First-principles data

Calculations on Ti₃Cu₂NiGaAl₂ (space group Amm2, #38) with GGA-PBEsol yield a formation energy of -0.4 eV/atom.
With DFT-LDA, we obtain for lithium aluminum selenide (space group I4/mcm, #140) a computed smallest direct gap of 2.682 eV. As measured, LiAlSe2 (Pna21) has a band gap of 3.6 eV (powder, optical band gap).